Calculated properties

rev-vdW-DF2 predicts that CdGeSe2 in R3m (remark: doubtful: the gap is so narrow that the bands may be crossed or inverted) has a calculated smallest direct gap of 0.452 eV. GGA-PBEsol predicts that a (010) slab of monoclinic ordered Hf0.5Ti0.5O2 in Pc (film 9.4 angstroms in thickness) has a calculated smallest direct gap of 2.925 eV. As measured, SiO2 (P42/mnm) has an optical gap of 8.75 eV (single crystal, 290 K, optical absorption threshold). RPBE gives rutile-type silicon dioxide a calculated smallest direct gap of 4.653 eV. As measured, PbS0.5Se0.5 (alloy, Fm-3m) has a band gap of 0.33 eV (300 K). HSE gives rhombohedral ordered PbS0.5Se0.5 in R-3m a calculated smallest direct gap of 0.721 eV.